{"formula": "BaSnHf2O6", "sg": "P4/mmm", "xc": "SCAN", "remark": "doubtful: it includes the strain energy of another functional's geometry", "formation enthalpy [eV/atom]": -3.19}
{"formula": "orthorhombic ordered Hf₀.₅Ti₀.₅Si₂", "sg": "F222", "xc": "r2SCAN", "remark": "doubtful: it includes the strain energy of another functional's geometry", "formation enthalpy [eV/atom]": -0.47}
{"formula": "cubic ordered Ca₀.₅Sr₀.₅Ti₀.₅Zr₀.₅O₃", "sg": "F4̄3m", "xc": "r2SCAN", "remark": "doubtful: it includes the strain energy of another functional's geometry", "formation enthalpy [eV/atom]": -3.48}
{"formula": "rhombohedral ordered AlP₀.₂₅As₀.₅Sb₀.₂₅", "sg": "R3m", "xc": "PBEsol", "formation enthalpy [eV/atom]": -0.34}
{"formula": "orthorhombic BaCuO₂ (barium cuprate)", "sg": "Cmmm", "xc": "PBEsol", "formation enthalpy [eV/atom]": -1.66}
{"formula": "rhombohedral Zr₃Si₃N₈", "sg": "R3", "xc": "BLYP", "remark": "doubtful: it includes the strain energy of another functional's geometry", "formation enthalpy [eV/atom]": -1.28}
{"formula": "Cs2HgTe2", "sg": "Pbam", "xc": "PET-MAD-S 1.6+D3(BJ) (machine-learned potential)", "formation enthalpy [eV/atom]": -0.94}
{"formula": "trigonal ordered Cd₀.₅Hg₀.₅Se₀.₅Te₀.₅", "sg": "P3m1", "xc": "PET-OMAD-S (machine-learned potential)", "formation enthalpy [eV/atom]": -0.31}
{"formula": "SbTeI", "sg": "P21/c", "xc": "PBE+D3(BJ)", "formation enthalpy [eV/atom]": -0.33, "measured": "SbTeI (C2/m): formation enthalpy = -55.9 kJ/mol (at 298 K, by electromotive force measurements)"}
{"formula": "Ag2CaSiO4", "sg": "I-42m", "xc": "SevenNet-0 (machine-learned potential)", "formation enthalpy [eV/atom]": -1.81}
{"formula": "tetragonal Rb₃CrH₆", "sg": "I4/mmm", "xc": "PBEsol", "formation enthalpy [eV/atom]": -0.13}
{"formula": "nickelskutterudite (NiAs₃)", "sg": "Im3̄", "xc": "PBE", "formation enthalpy [eV/atom]": -0.13}
{"formula": "Cd2ZnS3", "sg": "Imm2", "xc": "PBEsol", "remark": "doubtful: it includes the strain energy of another functional's geometry", "formation enthalpy [eV/atom]": -0.71}
{"formula": "trigonal PbSnCSe", "sg": "P3m1", "xc": "LDA", "formation enthalpy [eV/atom]": 0.57}
{"formula": "trigonal Ga₂AlN₂P", "sg": "P3m1", "xc": "PBE", "formation enthalpy [eV/atom]": -0.45}
{"formula": "Pb4MgSe3Te2", "sg": "R3m", "xc": "PBE", "formation enthalpy [eV/atom]": -0.59}
{"formula": "orthorhombic Cd₂WC₂", "sg": "Imm2", "xc": "MACE-MPA-0 (machine-learned potential)", "remark": "doubtful: it relaxed to a cell whose proportions differ from the given one's by over 8%", "formation enthalpy [eV/atom]": 0.92}
{"formula": "hexagonal Ti₃Mn₃Sn₂", "sg": "P6̄m2", "xc": "PBE", "formation enthalpy [eV/atom]": -0.08}
{"formula": "tetragonal LaBiAl₂O₆", "sg": "P4/nbm", "xc": "PBEsol", "formation enthalpy [eV/atom]": -2.77}
{"formula": "cubic AgCu₂Sb", "sg": "F4̄3m", "xc": "PBEsol", "formation enthalpy [eV/atom]": 0.23}
{"formula": "monoclinic In₄Ga₂P₃As₃", "sg": "Cm", "xc": "PBE+D3(BJ)", "remark": "doubtful: it includes the strain energy of another functional's geometry", "formation enthalpy [eV/atom]": -0.23}
{"formula": "corundum-type divanadium trioxide", "xc": "PBE+D2", "remark": "doubtful: it includes the strain energy of another functional's geometry", "formation enthalpy [eV/atom]": -2.35, "measured": "formation enthalpy = -1239 kJ/mol (298 K)"}
{"formula": "trigonal AuCuIn", "sg": "P3m1", "xc": "MACE-MPA-0 (machine-learned potential)", "formation enthalpy [eV/atom]": 0.01}
{"formula": "orthorhombic HfSO₅", "sg": "Pnma", "xc": "r2SCAN+rVV10", "remark": "doubtful: it includes the strain energy of another functional's geometry", "formation enthalpy [eV/atom]": -2.53}
{"formula": "hexagonal CsK₂Co₂F₉", "sg": "P6₃/mmc", "xc": "PBE+U", "formation enthalpy [eV/atom]": -2.61}
{"formula": "monoclinic Ca₄Fe₃C₅", "sg": "C2/m", "xc": "PBE", "formation enthalpy [eV/atom]": 0.00}
{"formula": "rhombohedral ordered Sn₁.₅Ge₁.₅As₄", "sg": "R3", "xc": "PBE+D3", "formation enthalpy [eV/atom]": 0.14}
{"formula": "MoTaNbC3", "sg": "I4mm", "xc": "PBE", "remark": "doubtful: it includes the strain energy of another functional's geometry", "formation enthalpy [eV/atom]": -0.37}
{"formula": "orthorhombic Sn₂CSiO₈", "sg": "Cmmm", "xc": "PBEsol", "formation enthalpy [eV/atom]": -1.43}
{"formula": "trigonal TaNb₂N₃", "sg": "P3m1", "xc": "PBEsol", "formation enthalpy [eV/atom]": -0.92}
{"formula": "monoclinic TiCSi₂O₈", "sg": "C2", "xc": "PBE", "formation enthalpy [eV/atom]": -2.28}
{"formula": "WMoN2", "sg": "P-3m1", "xc": "PBE", "remark": "doubtful: it includes the strain energy of another functional's geometry", "formation enthalpy [eV/atom]": -0.30}